SrCu2SiS4 (P3121): calculated and measured properties

### Band gap
| source | value | notes |
|---|---|---|
| r²SCAN | 2.39 eV | calculated |
| DD-r²SCANH with spin-orbit coupling | 3.51 eV | calculated |
| HSE06 | 3.30 eV | calculated |
| expt. | 3.04 eV | powder, 295 K, diffuse reflectance |